DFT results

According to MACE-MPA-0 (machine-learned potential), monoclinic C2 Ta1 Zr2 (space group #15) has a B_0 of 186 GPa. According to revPBE0, Mg2SeTe (space group P3m1) (at 3 GPa) has an average volume per atom of 28 Å^3/atom. According to DFT (LDA), monoclinic tin sesquisulfide (space group #12) has an electronic DOS in a window of about ±0.4 eV centered on the Fermi energy of 0.348 states/eV per atom. At the DFT (r2SCAN) level, tetragonal Al3 Co1 Ni1 Ru1 (space group #99) shows an electronic DOS in a window of about ±0.2 eV centered on the Fermi energy of 0.345 states/eV per atom. According to DFT (r2SCAN), Sc2HfO2 (space group Immm) (on the lattice of Sc2HfN2) has a lowest ω_opt(Γ) (< 0 if imaginary) of 122.9 cm^-1. According to DFT (r2SCAN), Cd3Sn3Se2Te4 (space group C2/m) has a lowest ω_opt(Γ) (< 0 if imaginary) of -41.50 cm^-1. At the PBEsol+D3 level, InGaAsSb (space group P-4m2) shows an average volume per atom of 28 Å^3/atom. At the WC level, indium(III) antimonide-IV (space group #63) (uniaxial strain ∥ [100]: +2.4%) shows a computed energy gap of 0.0 eV. In experiments on unstrained InSb (zinc blende, F-43m), the band gap is 0.23 eV (literature experimental data extrapolated to 0 K). At the DFT-PBEsol level, BaHOCl (space group P63mc) (on the lattice of BaHOBr) shows a static relative permittivity of 8. At the optB88-vdW level, orthorhombic Ag1 Al1 In1 Zr1 (space group #47) shows an electronic DOS in a window of about ±0.2 eV centered on the Fermi energy of 0.378 states/eV per atom and an average band velocity magnitude at E_F of 5.656 10⁵ m/s. At the DFT (r2SCAN) level, tetragonal C1 In1 Ir1 Ni2 (space group #123) shows an electronic DOS in a window of about ±0.4 eV centered on the Fermi energy of 0.480 states/eV per atom and an ω_max(Γ) of the simulation cell of 839.4 cm^-1. At the DFT (LDA) level, rhombohedral Pt1 Ti4 (space group #166) shows a heat of formation of -0.5 eV/atom. At the WC level, tetragonal Au1 Cu1 Ga2 Te4 (space group #121) shows an average volume per atom of 28 Å^3/atom. At the DFT (r2SCAN) level, Pd4PtAg4 (space group I4/mmm) (-1% uniaxial strain along [001]) shows a mean strain normal to the load axis of 0.443 %. According to DFT (r2SCAN), HfMo2TiN2 (space group Pm) (on the lattice of HfZr2TiN2) (remark: doubtful) has an intrinsic resistivity at 300 K of 125 μΩ-cm. According to DFT-PBEsol, cubic Ag3 Se4 Ta1 (space group #215) has a computed direct band gap of 2.078 eV.